First-principles data

Calculations on the Ca-Al compound CaAl2 (No. 227) (constrained to the BaAl2 lattice) with PET-OMat-S (machine-learned potential) (remark: without LO-TO splitting) yield a highest Γ-point phonon frequency of 223 cm⁻¹.
Calculations on yttrium scandium indium nitride (Y2ScInN4) (No. 12) with DFT-PBE yield a hole effective mass (harmonic mean over directions) of 0.647 mₑ, a polycrystalline shear modulus in the Voigt-Reuss-Hill approximation of 99.84 GPa, a VRH Young's modulus of 249.2 GPa, a Poisson's ratio (Voigt–Reuss–Hill average) of 0.248 and a longitudinal sound speed in the polycrystalline material of 7.020 km s⁻¹.
With DFT (LDA), we obtain for CaMg2Bi2 (P-3m1) an atomic volume of 28.5 Å³ per atom. When CaMg2Bi2 (P-3m1) is measured, the volume is 29.57 Å³/atom (173 K, diffraction).
With DFT-r2SCAN, we obtain for monoclinic Na2CO3 (biaxially strained by +2% in the (010) plane) a longest Na bond length in the first coordination shell of 3.216 angstrom and a strain along the (010) plane normal of -1.064 %.
Calculations on cubic CaZrO3 (No. 221) with DFT-PBEsol yield an E_f of -3.19 eV per atom. Experiment gives CaZrO3 (Pnma) a formation enthalpy of -1766.9 kJ/mol (298 K).
Calculations on Bi5Sb3 (R3m) with MACE-MPA-0 (machine-learned potential) yield a compression modulus of 32 GPa.
With PBE+D3(BJ), we obtain for GaBNP (No. 160) (remark: without LO-TO splitting) a highest Γ-point phonon frequency of 904 cm⁻¹.
Calculations on gamma-Ge3N4 (Fd-3m) with PET-MAD-S 1.6 (machine-learned potential) yield a lowest zone-center optical phonon frequency (negative if imaginary) of 153.0 cm⁻¹.
Calculations on mercury zinc sulfide (HgZnS2) (No. 156) (uniaxial strain ε = +2% along [11-20]) with HSE06@PBE yield a calculated bandgap energy of 0.95 eV.
Calculations on Na3MnCPO7 (P21/m) (-1.6% uniaxial strain along [010]) with MACE-MPA-0 (machine-learned potential) yield an E_strain of 0.799 meV atom⁻¹ and a uniaxial normal stress (compression negative) of -1.308 GPa.
With DFT-PBEsol, we obtain for the Ru-Ni-Al compound RuNiAl2 (No. 123) an atomic volume of 12.5 Å³ per atom.
With DFT-PBEsol, we obtain for Ga3Al2As3Sb2 (No. 160) an atomic volume of 25.2 Å³ per atom.
With DFT (LDA), we obtain for a sheet of WMoO6 (remark: doubtful) an electron affinity (EA) of 6.90 eV.
With DFT (LDA), we obtain for ruthenium oxide (RuO4) (No. 15) (uniaxial strain ε = -0.8% along [001]) a calculated bandgap energy of 2.28 eV.
Calculations on the Ca-Li compound CaLi2 (No. 227) (pressure: 1.5 GPa) with AM05 yield a calculated bandgap energy of 0.00 eV.
With DFT-PBEsol, we obtain for MgCd4Se2Te3 (I-4m2) (-1.5% uniaxial strain along [110]) a calculated bandgap energy of 0.67 eV.
Calculations on indium aluminum oxide (In3AlO6) (No. 146) (biaxially strained by -1% in the (10-10) plane) with SevenNet-0 (machine-learned potential) yield an E_strain of 1.812 meV atom⁻¹ and an average of the two in-plane principal stresses (tension taken as positive) of -2.424 GPa.
With PET-OMAD-S (machine-learned potential), we obtain for wurtzite ZnO an atomic volume of 11.8 Å³ per atom. Experiment gives it a volume of 11.90 Å³/atom (293 K, diffraction).
Calculations on tantalum niobium phosphide (Ta4NbP5) (No. 187) with PET-MAD-S 1.6 (machine-learned potential) yield a lowest zone-center optical phonon frequency (negative if imaginary) of 75.27 cm⁻¹.
Calculations on GeTiO3 (Pm-3m) with DFT-PBEsol (remark: doubtful) yield an electron effective mass of 0.27 mₑ.
With MACE-MPA-0 (machine-learned potential), we obtain for Cr4CN3 (No. 221) (remark: not the ground state; without LO-TO splitting) a highest Γ-point phonon frequency of 351 cm⁻¹.
With HSE06+D3(BJ), we obtain for Mg5S3SeTe (No. 44) a calculated bandgap energy of 2.66 eV.
Calculations on hafnium manganese germanide (HfMnGe) (No. 189) (uniaxial strain ε = +0.75% along [0001]) with DFT-r2SCAN yield a N(E) within ~0.2 eV of E_F of 0.336 states/eV per atom, a spin polarization around the Fermi energy of 44.89 % and a maximum atom-resolved spin moment of 3.093 Bohr magnetons.
With r²SCAN+rVV10, we obtain for a freestanding sheet of SnGeSe2 (in-plane ε_xx = ε_yy = +4.5%) an electron affinity (EA) of 3.84 eV.
With MACE-MPA-0 (machine-learned potential), we obtain for hafnium zirconium niobium nitride (HfZr2Nb2N5) (No. 160) a lowest zone-center optical phonon frequency (negative if imaginary) of 66.09 cm⁻¹.
Calculations on TaMoCo6 (P-6m2) with DFT-r2SCAN yield an atomic volume of 11.4 Å³ per atom.
With HSE06@PBE, we obtain for tin fluoride (SnF2) (No. 136) a calculated bandgap energy of 3.46 eV.
Calculations on magnesium tin nitride (MgSnN2) (No. 156) with rev-vdW-DF2 (remark: without LO-TO splitting) yield a highest Γ-point phonon frequency of 642 cm⁻¹.
Calculations on LiNbO3-type ZnGeO3 (R3c) with MACE-MPA-0 (machine-learned potential) yield an atomic volume of 9.9 Å³ per atom.
Calculations on TiYAl2O6 (P-3m1) (+6.75% shear strain between [1-100] and [0001]) with PW91 yield a calculated bandgap energy of 0.00 eV.
Calculations on lead tin selenide (Pb4SnSe5) (No. 139) (biaxially strained by +2% in the (001) plane) with LAK yield an atomic volume of 32.1 Å³ per atom.
Calculations on wurtzite CdS (No. 186) with DFT-PBEsol yield an atomic volume of 24.6 Å³ per atom. Measurements on it find a volume of 25.12 Å³/atom (diffraction).